Calculated properties

AM05 predicts that Ag2SnSTeSe (Cc) has a cell volume per atom of 28 Å³/atom.
PET-MAD-S 1.6 (machine-learned potential) predicts that Cd3HgS3Te (Pmm2) has a cell volume per atom of 28 Å³/atom.
SOGGA predicts that AgAlS$_{2}$ (P3m1) ((11$\bar{2}$0) plane strained biaxially by -0.8%) has a cell volume per atom of 17 Å³/atom. Experimentally, unstrained AgAlS2 (P3m1) has a volume of 18.14 Å³/atom (diffraction).
SG4 gives Cd$_{2}$Zn$_{2}$S$_{3}$Te (R3m) ((0001) plane strained biaxially by -2%) a cell volume per atom of 23 Å³/atom.